{"compound": "Zn3STe2", "space_group": "P3m1", "method": "Stillinger-Weber (force field)", "V/N [A^3/atom]": 25}
{"compound": "ordered Sn0.25Si0.75", "space_group": "Cm", "method": "DFT (LDA)", "V/N [A^3/atom]": 23}
{"compound": "Ag3Pd", "space_group": "Pm-3m", "method": "MACE-MPA-0 (machine-learned potential)", "V/N [A^3/atom]": 17}
{"compound": "In4Al4P4Sb3As", "space_group": "R3m", "method": "PET-MAD-S 1.6 (machine-learned potential)", "V/N [A^3/atom]": 27}
{"compound": "AlSb", "method": "PBE+D3", "V/N [A^3/atom]": 30, "measured": "volume = 28.86 Å³/atom (diffraction)"}
{"compound": "Ru3HgB", "space_group": "Pm-3m", "method": "DFT-PBE", "V/N [A^3/atom]": 14}
{"compound": "MgHg2STe2", "space_group": "P3m1", "method": "DFT-r2SCAN", "V/N [A^3/atom]": 31}
{"compound": "CeMn2Ge2", "space_group": "I4/mmm", "method": "PET-OMat-S (machine-learned potential)", "V/N [A^3/atom]": 17}
{"compound": "TiNbB4", "space_group": "Immm", "method": "SevenNet-0 (machine-learned potential)", "V/N [A^3/atom]": 9}
{"compound": "Zn2ScInAl2O8", "space_group": "C2/m", "method": "r2SCAN+rVV10", "V/N [A^3/atom]": 11}
{"compound": "MgCO3", "space_group": "Pnma", "method": "DFT-PBE", "V/N [A^3/atom]": 10, "measured": "MgCO3 (R-3c): volume = 9.29 Å³/atom (diffraction)"}
{"compound": "Mg4SnPbO8", "space_group": "F-43m", "method": "SevenNet-l3i5 (machine-learned potential)", "V/N [A^3/atom]": 12}
{"compound": "Si4Ge3Sn", "space_group": "Pm", "method": "DFT-PBEsol", "V/N [A^3/atom]": 23}
{"compound": "rock-salt NbC", "space_group": "Fm-3m", "method": "DFT-r2SCAN", "V/N [A^3/atom]": 11, "measured": "volume = 11.16 Å³/atom (diffraction)"}
{"compound": "Rb4SrMgZn2F12", "space_group": "I4/mmm", "method": "PET-MAD-S 1.6 (machine-learned potential)", "V/N [A^3/atom]": 15}
{"compound": "In2S2Te", "space_group": "C2", "method": "DFT-PBE", "V/N [A^3/atom]": 26}